Q: What does SevenNet-l3i5 (machine-learned potential) give for HfMoN2 (P-3m1) (+1.6% biaxial strain parallel to (11-20))?
A: The average volume per atom is 11.4 A^3/atom.

Task: estimate the GGA-PBEsol result for Mg3SeTe2 (P3m1) (-0.5% biaxial strain parallel to (0001)).
Answer: average volume per atom 30.7 A^3/atom

Task: estimate the DFT-LDA result for HfSe2 (P63/mmc).
Answer: average volume per atom 23.3 A^3/atom

Q: What does GGA-PBEsol give for B4N3Sb (Pmm2)?
A: The average volume per atom is 8.4 A^3/atom.

Task: estimate the PBE+D3(BJ) result for Hf2ZrS6 (R-3) (+2% biaxial strain parallel to (0001)).
Answer: average volume per atom 22.3 A^3/atom

Task: estimate the GGA-PBEsol result for Cs2BiSbO4 (C2) (C2 ordering, 33% unlike pairs).
Answer: average volume per atom 23.7 A^3/atom

Q: What does GGA-PBEsol give for Ag2PdSn (Pmmn)?
A: The average volume per atom is 17.2 A^3/atom.

Task: estimate the DFT-LDA result for Au3PdSb (P2/m).
Answer: average volume per atom 18.8 A^3/atom

Task: estimate the CHGNet 0.3.0 (machine-learned potential) result for MnFeTe2 (P-3m1) (-1% strain applied along the [0001] axis).
Answer: average volume per atom 19.7 A^3/atom

As measured, SiC (27-layer polytype, R3m) has a volume of 10.34 Å³/atom (diffraction).
Q: What does GGA-PBEsol give for SiC (P3m1)?
A: The average volume per atom is 10.8 A^3/atom.

In the lab, Ga2O3 (C2/m) shows a volume of 10.44 Å³/atom (273 K, diffraction).
Task: estimate the GGA-PBEsol result for alpha-Ga2O3 (R-3c).
Answer: average volume per atom 9.7 A^3/atom

Q: What does PBE+SOC give for RbKCl2 (P4/mmm) (-2.4% strain applied along the [001] axis)?
A: The average volume per atom is 29.3 A^3/atom.